Crystal & Space group & System & measured & Functional & Volume [Å³ per atom] \\
\hline
InSc$_{2}$Ag & #123 & - & - & BEEF-vdW & 21.9 \\
In$_{3}$HfN$_{4}$ & #221 & -0.8% equibiaxial strain in (110) & - & SCAN+rVV10 & 12.5 \\
CaZr2Ir2 & I4/mmm & +1.5% biaxial strain in the (001) plane & - & DFT (PBEsol) & 22.2 \\
Ga4AlAs3N2 & C2 & at 16 GPa & - & PET-OMAD-S (machine-learned potential) & 15.1 \\
ordered Cd$_{0.125}$Hg$_{0.5}$Zn$_{0.375}$Te & #160 & - & - & hybrid DFT (HSE06) & 32.9 \\
sphalerite (zinc sulphide) & - & - & volume 20.51 Å³/atom (diffraction) & DFT (LDA) & 18.4 \\
ordered ZrNbSn$_{0.5}$Ge$_{0.5}$ & #63 & - & - & PET-OMat-S (machine-learned potential) & 20.2 \\
TaTiSe & #129 & - & - & rVV10 & 19.2 \\
ZnV$_{4}$C$_{2}$S & #187 & - & - & SG4 & 11.3 \\
RhCaP & #194 & - & - & r2SCAN+SOC & 19.5 \\
RhPS & #198 & - & - & r2SCAN-L & 15.3 \\
ordered Ga$_{0.25}$Al$_{0.75}$P$_{0.75}$Sb$_{0.25}$ & #8 & uniaxial strain ε = -1% along [010] & - & GFN1-xTB (tight binding) & 22.3 \\